DFT results

Compound, Symmetry, Method, Cell volume per atom [A^3/atom], lab value
Cd₂HgZnS₄, Pmm2, PBEsol+D3(BJ), 23.0, -
LiZnPO4, I-4, DFT (PBEsol), 11.8, LiZnPO4 (Cc): volume = 11.97 Å³/atom (diffraction)